| Compound | Symmetry | experimental value | Functional | Mean atomic volume [Å^3/atom] |
|---|---|---|---|---|
| ordered Hf2Ge0.5Si0.5 | I422 | - | rev-vdW-DF2 | 19.0 |
| BaSn2 | Fd-3m | BaSn2 (P-3m1): volume = 34.65 Å³/atom (293 K, diffraction) | SevenNet-0 (machine-learned potential) | 33.2 |
| Sr2NH | P-3m1 | - | HSE06 | 19.7 |
| AlNbN2 | I41/amd | - | LDA | 9.6 |